Calculated properties

Compound & Symmetry & Case & Functional & Remark & Result & experimental value \\
\hline
AlSc2Ga2N5 & R-3m & - & PET-OMAD-S (machine-learned potential) & - & lowest Γ-point phonon frequency excluding acoustic modes (imaginary reported as negative) 100.2 cm⁻¹; Tr(κ$_{L}$)/3 at 300 K 7.706 W/(m·K); κ$_{L}$ perpendicular to c at 300 K 8.842 W/(m·K); c-axis κ$_{lat}$ at 300 K 5.435 W/(m·K); lattice thermal conductivity (κ$_{xx}$ + κ$_{yy}$ + κ$_{zz}$)/3 at 300 K with one isotope per element 7.741 W/(m·K) & - \\
La2AgCu & P4/mmm & - & GGA-PBEsol & - & density of states within about 0.2 eV of the Fermi energy 0.968 states/eV per atom; ⟨v$_{F}$⟩ 3.797 10⁵ m/s; polycrystalline shear modulus in the Voigt-Reuss-Hill approximation 17.68 GPa; VRH-averaged elastic modulus E 48.15 GPa; single-crystal elastic constant C11 82.12 GPa; single-crystal elastic constant C12 51.52 GPa & - \\
MgLiSeI & No. 160 & - & PET-OMat-S (machine-learned potential) & - & V/N 29 A^3/atom & - \\
PtRuHfSc & No. 216 & - & LDA & - & V/N 16 A^3/atom & - \\
NbZrGe$_{2}$Sb$_{2}$ & No. 99 & - & r²SCAN & - & density of states within about 0.2 eV of the Fermi energy 0.281 states/eV per atom & - \\
Ta$_{2}$BaO$_{6}$ & No. 123 & - & DD-RSH-CAM & - & calculated direct band gap 4.742 eV & Ta2BaO6 (tetragonal, P4/mbm): band gap = 3.8 eV \\
Hf$_{2}$SiC & No. 194 & - & GGA-PBEsol & - & calculated band gap 0.0 eV & - \\
SrNa$_{2}$SiO$_{4}$ & No. 121 & - & HISS & - & θ$_{D}$ from the mean sound velocity 412.8 K & - \\
indium gallium aluminum arsenide (In$_{2}$GaAlAs$_{4}$) & I$\bar{4}$ & - & r²SCAN & - & V/N 25 A^3/atom & - \\
Ag$_{2}$BaBr$_{8}$ & No. 97 & +1% strain applied along the [110] axis & PET-MAD-S 1.6 (machine-learned potential) & doubtful: it relaxed to a cell whose proportions differ from the given one's by over 8% & elastic strain energy 0.172 meV per atom; σ (uniaxial, tension positive) 0.179 GPa & - \\
VLuBa$_{2}$O$_{6}$ & No. 225 & - & r²SCAN & without LO-TO splitting & highest Γ-point phonon frequency 770 cm⁻¹ & - \\
A15 GaV$_{3}$ & - & (001)-plane biaxial strain: +3% & HSE & - & calculated band gap 0.0 eV & unstrained GaV3 (Pm-3n): band gap = 0 eV (a metal, no gap) \\
hexagonal CdSe & - & (0001)-plane biaxial strain: -1.5% & GW (G₀W₀@PBE) & - & calculated direct band gap 1.276 eV & unstrained CdSe (wurtzite, P63mc): band gap = 1.73 eV \\
Cu$_{3}$NaSSe & No. 156 & - & GGA-PBEsol & - & B$_{0}$ 25 GPa & - \\
ZnAu$_{2}$Pd & No. 119 & - & MACE-MPA-0 (machine-learned potential) & without LO-TO splitting & highest Γ-point phonon frequency 148 cm⁻¹ & - \\
NiScC$_{2}$ & No. 129 & - & OFR2 & - & calculated band gap 0.0 eV & - \\
MnNaSb & No. 129 & -1.5% strain applied along the [100] axis & PBEsol+SOC & - & highest spin magnetic moment among all atomic sites 4.007 μB; max. abs. orbital moment on a single atom 0.039 μB & unstrained MnNaSb (P4/nmm): ordered moment = 4.08 μB (powder, for Mn, 24 K, neutron diffraction) \\
PbSnSr$_{4}$O$_{8}$ & No. 12 & lattice parameters set to Sr$_{4}$TiSnO$_{8}$ values & HSE & - & calculated band gap 4.0 eV & - \\
CaSrCs$_{2}$I$_{2}$Br$_{4}$ & No. 139 & lattice parameters set to Cs$_{2}$SrMnI$_{2}$Br$_{4}$ values & HSE & - & calculated band gap 5.3 eV & - \\
AlGaB$_{2}$N$_{4}$ & No. 8 & - & GGA-PBEsol & - & V/N 8 A^3/atom & - \\
AgPdLa$_{2}$Ge$_{2}$ & No. 187 & - & HISS & - & density of states within about 0.2 eV of the Fermi energy 0.316 states/eV per atom & - \\
Ni$_{4}$CoZr & No. 216 & pressurized to 2.5 GPa & EAM (force field) & - & lowest Γ-point phonon frequency excluding acoustic modes (imaginary reported as negative) 76.14 cm⁻¹ & - \\
Al$_{2}$Y$_{4}$O & No. 139 & - & GGA-PBEsol & doubtful & intrinsic resistivity at 300 K 91 uOhm cm & - \\
SnBi$_{2}$ZnO$_{6}$ & No. 146 & - & LDA+U & - & CBM effective mass 0.92 m_e & - \\